* monoclinic La1 Sc3 Te6 (space group P21/m): DFT-HSE06 net magnetization 0.0 μ_B/atom
* FeSi-type ReSi: DFT-r2SCAN net magnetization 0.0 μ_B/atom
* orthorhombic Ba1 Ga3 Rh2 (space group Cmcm): anisotropic Eliashberg theory in r2SCAN r2SCAN superconducting critical temperature from the anisotropic Eliashberg equations with any spin–orbit coupling (SOC) correction applied 0.3 K
* alpha-Ta2C (space group P-3m1): r2SCAN, from the Fermi surface directionally averaged Drude plasma energy 3.87 eV
* monoclinic Al2 S2 Se2 Zn1 (space group C2): r2SCAN+rVV10 r2SCAN phonon thermal conductivity in the a direction at room temperature from Boltzmann transport theory 9.64 W/m·K, lattice thermal conductivity along the b axis at room temperature (BTE, r2SCAN) 12.03 W/m·K, c-axis phonon thermal conductivity κ_ph at room temperature (Boltzmann transport equation, r²SCAN meta-GGA) 10.22 W/m·K, r2SCAN BTE mean free path Λ_50 at 50% thermal conductivity accumulation at room temperature 144.9 nm, lattice contribution to the thermal conductivity at room temperature (directional average, single isotope per element, r2SCAN + BTE) 11.24 W/m·K, four-phonon contribution to the total scattering rate of heat-carrying phonons at room temperature (BTE, r2SCAN) 6.0 %
* monoclinic Cu1 Nb1 Te2 (space group P21/m): r2SCAN+rVV10 plasma energy along the a direction 1.92 eV, plasma frequency along the b axis 2.02 eV, ω_p (E ∥ c) 1.80 eV, largest principal value of the plasma frequency tensor 2.46 eV
* BiAl(BO3)2 (space group C2): r2SCAN, harmonic r2SCAN wavenumber of the lowest Γ-point optical phonon (negative when imaginary) 113 cm-1, frequency of the top phonon branch at Γ at the r2SCAN level, ignoring LO-TO splitting 1449 cm-1, lowest wavenumber of the cell-doubling phonons calculated with r2SCAN (negative if imaginary) 22 cm-1, r²SCAN minimum phonon frequency (negative if imaginary, otherwise set to 0) 0 cm-1, ω_max (r2SCAN) 1492 cm-1, mode-averaged phonon frequency ω_avg from the r2SCAN meta-GGA 541 cm-1
* CdZnTe2 (space group I-42d): r2SCAN+rVV10 r2SCAN phonon thermal conductivity in the a direction at room temperature from Boltzmann transport theory 5.50 W/m·K, lattice thermal conductivity along the b axis at room temperature (BTE, r2SCAN) 5.50 W/m·K, c-axis phonon thermal conductivity κ_ph at room temperature (Boltzmann transport equation, r²SCAN meta-GGA) 5.07 W/m·K, r2SCAN BTE mean free path Λ_50 at 50% thermal conductivity accumulation at room temperature 171.3 nm, lattice contribution to the thermal conductivity at room temperature (directional average, single isotope per element, r2SCAN + BTE) 5.43 W/m·K, four-phonon contribution to the total scattering rate of heat-carrying phonons at room temperature (BTE, r2SCAN) 21.4 % [observed: Cd0.5Zn0.5Te (alloy, F-43m): thermal conductivity = 2.473 W/(m K) (295 K, photopyroelectric diffusivity and effusivity)]